Sn₂AuAgPd₄ in P4/mmm, #123, superlattice, 1/1 stacking / SCAN / DOS near EF (about ±0.4 eV) 0.359 states/eV per atom
Sn₃Se in Pmm2, #25 / DFT-LDA / DOS near EF (about ±0.4 eV) 0.448 states/eV per atom
Ir₅WTa₆ in Cmmm, #65 / SevenNet-0 (machine-learned potential) / atomic volume 16.4 Å³ per atom
Pd₅Ta in C2/m, #12 / DFT (r2SCAN) / DOS near EF (about ±0.4 eV) 0.508 states/eV per atom
Cs₆TeSe₅ in P31m, #157 / hybrid DFT (HSE06) / median energy of optical transitions 7.011 eV
MoCa₂SeO₈ in I4̄, #82, superlattice, 1/1 stacking / PET-OMat-S+D3(BJ) (machine-learned potential) / atomic volume 12.8 Å³ per atom
CuIrTi₂Zr₂ in Pmm2, #25, superlattice, 2/2 stacking / hybrid DFT (HSE06) / calculated electronic band gap 0.00 eV
ZrCeSr₂N₄ in P2/c, #13, superlattice, 2/2 stacking / DFT (PBEsol) / directionally averaged hole effective mass (harmonic mean) 0.646 mₑ
Cu₃Cs₂RbP₂ in R3̄m, #166 / DFT (PBEsol) / average electron effective mass 0.52 mₑ
LaPtGaN in P4/nmm / BEEF-vdW / formation energy from the elements -0.97 eV/atom
chalcopyrite CuBS₂ / hybrid DFT (HSE06) / calculated electronic band gap 2.77 eV; vs experiment: band gap 3.61 eV (powder, UV-Vis diffuse reflectance)
MgAlGaSe4 in P222, 1 + 1 superlattice / DFT (r2SCAN) (remark: doubtful) / directionally averaged hole effective mass (harmonic mean) 1.264 mₑ
Ti₃Zr₃CN₂ in P3̄1m, #162, superlattice, 2/2 stacking / HISS / calculated electronic band gap 0.00 eV
CrW3 in Immm / AM05 (remark: doubtful: it includes the strain energy of another functional's geometry) / formation energy from the elements 0.08 eV/atom
MnRhZn2 in P4/mmm / DFT (r2SCAN) / magnetization M 1.06 μB/atom
PdCu₂Ta in Pmmn, #59 / DFT (PBEsol) / calculated electronic band gap 0.00 eV
Ag₂YbLiSbP in P3̄m1, #164, superlattice, 2/2 stacking / hybrid DFT (HSE06) / formation energy from the elements -0.53 eV/atom
Au₂Ti₃Hf₃ in Pmmm, #47, superlattice, 1/1 stacking / DFT (r2SCAN) / crystallographic density Dx 11.80 g/cm3 / average nearest-neighbor distance 2.923 Å / unit-cell parameter a 4.313 Å / unit cell dimension b 4.360 Å / c 8.032 Å / average bond length from Hf to its 12 closest atoms 3.003 Å
Ru₂BC in P6̄m2, #187, superlattice, 4/4 stacking / DFT (PBEsol) / DOS near EF (about ±0.4 eV) 0.386 states/eV per atom
CoPdMnNi in R-3m, 2 + 2 superlattice / DFT (r2SCAN) / magnetization M 1.67 μB/atom
InBr in Fm-3m / DFT-LDA / atomic volume 32.1 Å³ per atom; vs experiment: InBr (Cmcm): volume 32.67 Å³/atom (diffraction)
In₂Ca₂S₅, two-dimensional crystal / HSE06+D3 / IP 6.23 eV
InAgPt₂ in P4/mmm, #123 / DFT (r2SCAN) / crystallographic density Dx 15.08 g/cm3 / average nearest-neighbor distance 2.818 Å / unit-cell parameter a 2.988 Å / c 7.560 Å / average bond length from In to its 12 closest atoms 2.863 Å
MnCuNaSe₂ in P3m1, #156 / hybrid DFT (HSE06) / largest local spin magnetic moment μ_spin 4.467 μB